Formula  Symmetry  Case  Theory  Remark  me* [m_e]  experimental value
K2Te  Fm-3m  -  PBE  -  0.30  -
NaN3  R-3m  +1% uniaxial strain along [0001]  r2SCAN  doubtful  1.46  -
c-BP  -  -  PBE  -  0.31  electron mass = 0.67 m_e (zincblende, 300 K)
CdAl2S4  Fd-3m  on the lattice of ZnAl2S4  LDA  -  0.39  -
half-Heusler TaCoSn  F-43m, cubic  -  PBEsol  -  1.20  -
O1 Zn1  -  -  r2SCAN  -  0.19  electron mass = 0.24 m_e (wurtzite)
B1 In1 P1 Sb1  R3m, rhombohedral  +3% biaxial strain in the (0001) plane, other dimensions held  r2SCAN+rVV10  doubtful  0.12  -
TiSiC2  P3m1  +1.5% uniaxial strain along [11-20]  r2SCAN  doubtful: the k-points may have missed a band edge, or a crossing of bands  0.30  -
wurtzite MgO  -  on the lattice of ZnO  PBEsol  -  0.34  -
N2 Na1 Ta1  R-3m, rhombohedral  -  PBEsol  -  0.60  -
cubic K3Bi  Fm-3m  at 0.5 GPa  PBEsol  -  0.06  -
O3-NaScO2  -  +2% biaxial strain in the (0001) plane, other dimensions held  PBE  -  1.26  -
Cd1 S1 Se1 Zn1  P3m1, trigonal  -  PBE  -  0.10  -
wurtzite ZnS  P63mc  +2% biaxial strain in the (0001) plane  GLLB-SC  -  0.20  unstrained ZnS (P63mc): electron mass = 0.28 m_e (experimental value quoted from Madelung's 1992 compilation)
defect chalcopyrite CdGa2S4  -  at 6 GPa  TASK  doubtful  0.34  CdGa2S4 (I-4) at ambient pressure: electron mass = 0.19 m_e (single crystal, in the basal plane, 10 K, analysis of measured exciton spectra)
cubic diamond (C)  -  -0.8% uniaxial strain along [001]  PBE  -  0.40  unstrained C (diamond, Fd-3m): electron mass = 0.386 m_e (single crystal, conductivity, time-resolved cyclotron resonance)
B1 CaS  -  -  PBEsol  -  0.40  -
Al1 Ga1 N2  P3m1, trigonal  -1% biaxial strain in the (11-20) plane  PBE+D3  -  0.24  -
hexagonal La2O2S  -  +1.6% biaxial strain in the (0001) plane  PBE+D3(BJ)  -  1.03  -
PbTiO3  P4mm  at 12 GPa  r2SCAN  doubtful  0.71  -
cubic BAs  F-43m  -0.8% biaxial strain in the (111) plane  PBE  -  0.30  -
zinc-blende BN  -  -  RPBE  -  0.39  -
3C-SiC  -  +2.4% uniaxial strain along [110], other dimensions held  PBEsol  doubtful: differences from other cells or methods may come from unequal k-meshes, smearings or other settings  0.30  unstrained SiC (zincblende, F-43m): electron mass = 0.31 m_e
wurtzite AlN  P63mc  +1% biaxial strain in the (10-10) plane  PBEsol  -  0.29  -